We ran MACE-MPA-0 (machine-learned potential) on S$_{3}$SnSr [P6$_{3}$mc] (remark: without LO-TO splitting) and found that its top optical phonon is 329 cm-1.
We ran DFT-PBEsol on delta-AuSn [P63/mmc] (+1.5% shear strain between [0001] and [11-20]) (remark: without LO-TO splitting) and found that its top optical phonon is 162 cm-1.
Measurements on Te (P3221) find a shear modulus of 16 GPa (trigonal), a Young's modulus of 41.4 GPa, a C11 of 32.57 GPa (trigonal, single crystal, 298 K), a C12 of 8.45 GPa (single crystal), a C13 of 24.9 GPa (single crystal) and a C33 of 70.8 GPa (single crystal). We ran PBE+D3 on trigonal tellurium [P3$_{2}$21] and found that its shear modulus (Hill average) is 22.71 GPa, its Young's modulus (Hill average) is 55.47 GPa, its elastic constant C11 is 52.23 GPa, its elastic constant C12 is 11.65 GPa, its elastic constant C13 is 27.58 GPa and its elastic constant C33 is 74.92 GPa.
When palladium (Pd) is calculated with DFT-r2SCAN, the density of states within about 0.2 eV of the Fermi level is 2.076 states/eV per atom and the mean Fermi velocity is 2.880 10⁵ m/s.
We ran DFT-PBE on AlAs$_{2}$Sc [R3m] and found that its hole mass (harmonic mean over directions) is 0.461 m_e.
We ran PBE+D3 on Ga$_{4}$SSe$_{2}$Te [P3m1] and found that its theoretical band gap is 0.60 eV.
We ran PET-MAD-S 1.6 (machine-learned potential) on AsGaP$_{2}$Sb$_{2}$ [P3m1] and found that its energy of formation is 0.06 eV/atom.
We ran DFT-r2SCAN on marcasite-type OsP2 [Pnnm] (-1% uniaxial strain along [100]) (remark: doubtful) and found that its mean electronic relative permittivity is 16.22 and its long-wavelength refractive index (mean over directions) is 4.028.
When K2Hg2BiSb [P-6m2] is calculated with DFT-PBEsol, the lowest optical phonon at the zone centre (negative if imaginary) is -37.62 cm⁻¹.
Measurements on unstrained FeSe (P4/nmm) find a volume of 19.68 Å³/atom (293 K, diffraction). We ran rev-vdW-DF2 on iron selenide (FeSe) [Cmme] ((001) in-plane biaxial strain of +1%) and found that its volume is 18.5 Å³/atom.
When CaNi2Nb2O7 [I4/mmm] is calculated with DFT-r2SCAN, the largest spin moment on one atom is 1.100 μB.
When an ultrathin sheet of lead sulfide (PbS) (with the lattice vectors of PbSe) is calculated with HSE06@PBE, the theoretical band gap is 2.23 eV.
When BiBr$_{2}$CuI$_{2}$ [P2/m] is calculated with vdW-DF-C09 (remark: doubtful: it includes the strain energy of another functional's geometry), the energy of formation is -0.73 eV/atom.
Experiment gives Sc2O3 (Ia-3) a formation enthalpy of -1908.7 kJ/mol, or -3.9565 eV/atom (298 K). When scandium oxide (Sc$_{2}$O$_{3}$) [P4$_{2}$/mcm] is calculated with DFT-PBEsol, the energy of formation is -3.24 eV/atom.
When Cd$_{3}$Mg$_{2}$S$_{4}$Te [I$\bar{4}$m2] is calculated with PET-OMat-S (machine-learned potential), the elastic constant C44 is 19.93 GPa, the Poisson's ratio (Hill average) is 0.351, the longitudinal speed of sound in a polycrystal is 4.202 km/s, the transverse speed of sound in a polycrystal is 2.013 km/s and the elastic Debye temperature is 225.6 K.
When ordered Ge$_{0.25}$Si$_{0.75}$C [Cm] (+3% shear, axes [001] and [010]) is calculated with DFT-r2SCAN, the theoretical band gap is 2.50 eV.
We ran GLLB-SC on NaAgCl2 [P-3m1] and found that its hole mass (harmonic mean over directions) is 1.433 m_e.
When NbSnS3Se [P3m1] is calculated with PBE+D3(BJ), the density is 5.108 g/cm³, the mean distance to the nearest neighbour is 2.543 Å, the lattice constant a is 3.533 Å, the lattice constant c is 11.63 Å and the mean distance from the Nb site to its 6 nearest neighbours is 2.560 Å.
Experimentally, unstrained ZnS (cubic, F-43m) has a band gap of 3.8 eV (single crystal). When zinc-blende ZnS (under uniaxial strain of +0.8% in the [001] direction) is calculated with PBE0@PBE, the theoretical smallest direct gap is 3.878 eV.
Experiment gives Ba2InO6Sb (tetragonal) a density of 7.33 g/cm³. We ran DFT-PBEsol on Ba$_{2}$InO$_{6}$Sb [R$\bar{3}$] and found that its density is 7.069 g/cm³, its lattice constant a is 5.866 Å, its lattice constant c is 14.36 Å and its mean distance from the In site to its 6 nearest neighbours is 2.151 Å.
We ran PBE+U on O$_{7}$Rb$_{4}$V$_{2}$ [C2/m] and found that its volume is 20.5 Å³/atom.
As measured, HfSiSe (P4/nmm) has a volume of 18.27 Å³/atom (diffraction). We ran PBE+D3(BJ)-ATM+SOC on hafnium silicon selenide (HfSiSe) [P4/nmm] and found that its volume is 17.7 Å³/atom.
When GaInSeTe [P$\bar{6}$m2] is calculated with PBE+D3(BJ), the lowest optical phonon at the zone centre (negative if imaginary) is 18.08 cm⁻¹.
We ran DFT-PBEsol on NbW$_{2}$ [I4/mmm] and found that its density of states within about 0.2 eV of the Fermi level is 0.392 states/eV per atom, its mean Fermi velocity is 8.388 10⁵ m/s, its Drude plasma energy (mean over directions) is 7.135 eV, its Drude plasma energy (in the basal plane) is 7.327 eV, its Drude plasma energy (along c) is 6.734 eV and its resistivity times mean free path, ρλ (mean over directions) is 9.197 10⁻¹⁶ Ω m².